Simulation summary

Calculations on orthorhombic Sc(SO4)Br (Pnma, #62) with r²SCAN+rVV10 yield an average volume per atom of 16 Å³ per atom. As measured, Cs2HgSe2 (Pbam) has a volume of 39.83 Å³/atom (100 K, diffraction). With r²SCAN+rVV10, we obtain for Cs2HgSe2 (Pbam) an average volume per atom of 40 Å³ per atom. In experiments on RbPdF3 (Pm-3m), the density is 5.16 g/cm³ (cubic perovskite, single crystal, pycnometry). Calculations on cubic RbPdF3 (rubidium palladium fluoride) (Pm-3m, #221) with r²SCAN yield a density ρ of 5.20 g cm⁻³, an E_hull (compound itself excluded from the hull) of -36 meV/atom and a cohesive energy Ec of 3.64 eV atom⁻¹. With r²SCAN+rVV10, we obtain for monoclinic Au2TcI6 (gold technetium iodide) (C2/m, #12) a density ρ of 6.10 g cm⁻³, an E_hull (compound itself excluded from the hull) of 86 meV/atom and a cohesive energy Ec of 2.60 eV atom⁻¹.